Computed values

With DFT-PBEsol, we obtain for Pb2I3Br [P-3m1] a formation energy of -0.68 eV per atom. With optPBE-vdW, we obtain for BaCeCo2O6 [P4/mmm] (at 4 GPa) an average DOS within approximately ±0.2 eV of the Fermi level of 0.614 states/eV per atom and a spin polarisation of the electronic states near the Fermi level of -9.28 %. With r²SCAN+rVV10, we obtain for CuNbS3 [#11] (remark: doubtful: it includes the strain energy of another functional's geometry) a formation energy of -0.80 eV per atom. With EAM (force field), we obtain for Fe2Pd3Ni3 [Pmmm] a G_VRH of 48.45 GPa, a Young's modulus (Voigt–Reuss–Hill average) of 131.5 GPa, a VRH Poisson's ratio of 0.357, a polycrystalline longitudinal elastic wave velocity v_l of 4.694 km s⁻¹, a polycrystalline transverse sound velocity of 2.216 km s⁻¹ and a Debye temperature from elastic constants of 317.6 K. With r²SCAN+SOC, we obtain for VMnIrRh [#47] (+4.5% (001) biaxial strain) (remark: doubtful) a computed bandgap energy of 0.00 eV. Calculations on ordered KSbTe0.5Se1.5 [#1] (constrained to the Rb2Sb2TeSe3 lattice) with DFT (LDA) yield a computed bandgap energy of 1.31 eV. With r²SCAN+SOC, we obtain for ScPt6Cd [#123] a computed bandgap energy of 0.00 eV. As measured, unstrained RhIn (Pm-3m) has a = 3.196 Å (diffraction). With DFT-r2SCAN, we obtain for CsCl-type RhIn [Pm-3m] (+0.5% uniaxial strain along [111]) an a-axis length of 3.212 Å, a theoretical density of 10.91 g cm⁻³, an average nearest-neighbor distance of 2.777 Å, a smallest first-neighbour distance of rhodium of 2.777 Å, a distance from Rh to its farthest first-shell neighbor of 2.793 Å and a mean ε_trans of -0.146 %. Calculations on EuMgBi2 [#139] with DFT-PBEsol yield a lowest q = 0 optical phonon frequency ν_opt (minus sign if imaginary) of 43.13 cm-1. Calculations on ordered Si2.5Ge1.5C [#8] (under 3 GPa pressure) with DFT-r2SCAN yield an a-axis length of 11.92 Å, a lattice parameter b of 3.536 Å, a cell length c of 8.785 Å, a theoretical density of 3.953 g cm⁻³, an average nearest-neighbor distance of 2.024 Å and a smallest first-neighbour distance of silicon of 1.900 Å. Calculations on A15 Cr3Rh (-1% (001) biaxial strain) with HISS yield an average DOS within approximately ±0.2 eV of the Fermi level of 0.711 states/eV per atom, a total energy per atom referenced to zero strain of 4.700 meV atom⁻¹ and an average of the two in-plane principal stresses (tension taken as positive) of -6.366 GPa. Calculations on ordered Sc2S0.5Se1.5Te [#160] with r²SCAN+D3(BJ) yield an orientationally averaged effective hole mass (harmonic average) of 0.475 m₀. Calculations on NbW3Mo [#42] with DFT-PBEsol yield a cell volume per atom of 15.9 Å3/atom. Calculations on PbCdS2 [#156] with DFT (LDA) yield a computed bandgap energy of 0.90 eV. With DFT-HSE06, we obtain for CoAu3 [#221] (remark: not the ground state) an average DOS within approximately ±0.2 eV of the Fermi level of 0.228 states/eV per atom and a max. atomic spin moment m_s of 2.082 μB. Calculations on Sr3Mg2Ag2Bi4 [#164] (ε_biax = +2.4% in the (0001) plane, all other strains zero) with DFT-r2SCAN yield an average nearest-neighbor distance of 3.092 Å, a smallest first-neighbour distance of bismuth of 2.879 Å and a distance from Bi to its farthest first-shell neighbor of 3.026 Å. Calculations on NbSe2 [#205] with r²SCAN+D3(BJ) yield an average DOS within approximately ±0.4 eV of the Fermi level of 1.046 states/eV per atom, a G_VRH of 34.87 GPa, a Young's modulus (Voigt–Reuss–Hill average) of 94.55 GPa, a total energy per atom referenced to the 2H (trigonal prismatic) polymorph of 434.2 meV atom⁻¹, a VRH Poisson's ratio of 0.356 and a polycrystalline longitudinal elastic wave velocity v_l of 4.901 km s⁻¹. With r²SCAN+D4, we obtain for Cu2In2O2SSe [P4mm] (on the lattice of Cu2Bi2O2SSe) an average DOS within approximately ±0.2 eV of the Fermi level of 0.251 states/eV per atom. With DFT-PBEsol, we obtain for thortveitite-type Mg2As2O7 [C2/m] an electron band mass of 0.40 m₀. Experimentally, MgO (Fm-3m) has a band gap of 7.5 eV (rocksalt, approximate value). With DFT-HSE06, we obtain for MgO [#225] a computed bandgap energy of 6.56 eV. With DFT-PBEsol, we obtain for RuFeP2 [#11] an average DOS within approximately ±0.2 eV of the Fermi level of 0.446 states/eV per atom, a spin polarisation of the electronic states near the Fermi level of -31.58 % and a max. atomic spin moment m_s of 0.307 μB. With DFT-r2SCAN, we obtain for B11 TiAu [P4/nmm] (-1.5% biaxial strain in the (110) plane) a computed bandgap energy of 0.00 eV. Calculations on ordered In0.375Ga0.625Sb0.625As0.375 [#25] (+0.5% (100) biaxial strain) with PET-MAD-S 1.6 (machine-learned potential) yield a total energy per atom referenced to zero strain of 0.422 meV atom⁻¹ and an average of the two in-plane principal stresses (tension taken as positive) of 0.491 GPa. Calculations on Ba4MgO5 [I4/m] with DFT-r2SCAN (remark: doubtful) yield an electron band mass of 0.70 m₀. Calculations on PbRhF6 [#166] with r²SCAN+rVV10 yield a net magnetic moment μ of 0.13 Bohr magnetons per atom. With DFT-PBEsol, we obtain for Sr2PtAuGa12 [#139] an average DOS within approximately ±0.4 eV of the Fermi level of 0.281 states/eV per atom. With GAM, we obtain for V4Pd4AgAu3 [C2] an average DOS within approximately ±0.4 eV of the Fermi level of 0.870 states/eV per atom and a max. atomic spin moment m_s of 0.000 μB. In the lab, unstrained ZrS3 (P21/m) shows a hole mass of 0.49 m_e (along a, nano-ARPES). Calculations on ZrS3 [#63] (+0.5% strain applied along the [001] axis) with r²SCAN+D3(BJ) (remark: doubtful) yield an orientationally averaged effective hole mass (harmonic average) of 2.241 m₀. With DFT-r2SCAN, we obtain for ordered Cd0.8Zn0.2O [#79] a formation energy of -1.29 eV per atom. Calculations on LaRu2FeO6 [#146] with rSCAN (remark: doubtful: it includes the strain energy of another functional's geometry) yield a formation energy of -1.78 eV per atom. Calculations on Co5NiCu [I4mm] with PET-OMat-S (machine-learned potential) yield a cell volume per atom of 11.0 Å3/atom. Calculations on Mg2HfGa [#123] with DFT-HSE06 yield a bulk modulus B_0 of 77 GPa.